Calculated properties

[LDA] TiAgAl3 in P3m1: average volume per atom = 17.3 Å3/atom
[r²SCAN] HfNbCGe in P-3m1: average volume per atom = 15.0 Å3/atom
[HSE] ordered CsSrP0.5As0.5 in P4mm, (001) biaxial strain, ε = -2.25%: average volume per atom = 39.3 Å3/atom
[HSE] Sn3P4 in P-43m: average volume per atom = 25.0 Å3/atom
[MACE-MPA-0 (machine-learned potential)] Mn3Co4Al in Cmmm, +1.5% biaxial strain in the (001) plane: average volume per atom = 12.0 Å3/atom
[TM] Au2HgSiS3Se in Cm: average volume per atom = 22.5 Å3/atom
[EAM (force field)] TaPt2 in Fd-3m: average volume per atom = 16.8 Å3/atom; vs measured: TaPt2 (Cmcm): volume 15.90 Å³/atom (diffraction)
[SG4] ScAuAl in P-62c, (10-10) biaxial strain, ε = +1.6%: average volume per atom = 18.4 Å3/atom
[MACE-MPA-0 (machine-learned potential)] CrTiN2 in Cm: average volume per atom = 8.9 Å3/atom
[optB88-vdW] HfSnSe4 in P-3m1, +2% biaxial strain in the (0001) plane: average volume per atom = 27.4 Å3/atom
[GGA-PBEsol] Li2YSbS4 in I-4m2: average volume per atom = 19.8 Å3/atom
[PET-OMAD-S (machine-learned potential)] Ta2AuAg in Pmma: average volume per atom = 17.2 Å3/atom
[GGA-PBEsol] CaInAlSe4 in I-4 (remark: doubtful: it relaxed to a cell whose proportions differ from the given one's by over 8%): average volume per atom = 27.5 Å3/atom
[GGA-PBEsol] Ti2P2O9 in P21/c, [010] axis strained uniaxially by -0.8%: average volume per atom = 15.3 Å3/atom; vs measured: unstrained Ti2P2O9 (P-1): volume 14.88 Å³/atom (diffraction)
[GGA-PBEsol] La3Cr2N6 in I4/mmm, (100)-layered antiferromagnetic order: average volume per atom = 13.0 Å3/atom
[PET-OMat-S (machine-learned potential)] Sr2YScPd4Zn4 in C2/m: average volume per atom = 21.9 Å3/atom